Simulation summary

Calculations on molybdenum phosphide (MoP) (space group Fm-3m) with r²SCAN yield a volume of 15.1 Å^3/atom. In the lab, MoP (P-6m2) shows a volume of 14.35 Å³/atom (diffraction).
Calculations on Fe5Ga (space group Cmmm) with HSE (remark: doubtful) yield a frequency of the lowest Γ-point optical mode (negative values denote imaginary frequencies) of 88.32 cm⁻¹.
Calculations on Ta5Fe (space group P4/mmm) (+1.2% biaxial strain in the (100) plane) with DFT-LDA yield a density of electronic states g(E) within roughly 0.2 eV on either side of the Fermi level of 0.875 states/eV per atom, a spin polarization near EF of 4.32 % and a largest local spin magnetic moment μ_spin of 0.594 μB.
Calculations on Hg5SSeTe3 (space group R3m) (+2% uniaxial strain along [0001]) with GGA-PBEsol yield a frequency of the lowest Γ-point optical mode (negative values denote imaginary frequencies) of 15.46 cm⁻¹.
Calculations on Mn2InSn (space group P4/mmm) with HSE (remark: not the ground state) yield a calculated bandgap of 0.00 eV.
Calculations on V3Mo2 (space group R-3m) (at 3 GPa) with mBEEF yield a volume of 13.8 Å^3/atom.
Calculations on Mg2AgGaSe4 (space group I-42m) (+2.25% shear strain between [100] and [001]) with r²SCAN (remark: without LO-TO splitting) yield an ω_max(Γ) of 282 cm⁻¹.
Calculations on Sc2ZnGeO6 (space group R3) (+1.8% shear strain between [11-20] and [1-100]) with r²SCAN yield a calculated Eg^dir of 4.154 eV.
With r²SCAN, we obtain for Cd2La3In (space group P4/mmm) a directionally averaged bare plasma frequency of 3.294 eV, a free-carrier plasma energy in the ab plane of 3.205 eV, an intraband plasma frequency ωp (E ∥ c) of 3.467 eV, an orientationally averaged ρλ figure of merit of 16.89 10⁻¹⁶ Ω m², an in-plane ρλ product of 16.58 10⁻¹⁶ Ω m² and a product of resistivity and electron mean free path along the c direction of 17.55 10⁻¹⁶ Ω m².
With HSE, we obtain for silver arsenide (Ag3As) (space group Pmmn) a frequency of the lowest Γ-point optical mode (negative values denote imaginary frequencies) of 43.07 cm⁻¹.
With HSE12s, we obtain for Rh3Al (space group P4/mbm) a density of electronic states g(E) within roughly 0.4 eV on either side of the Fermi level of 0.531 states/eV per atom.
Calculations on Sr2ZnCdO2S2 (space group Cm) with r²SCAN yield a volume of 20.8 Å^3/atom.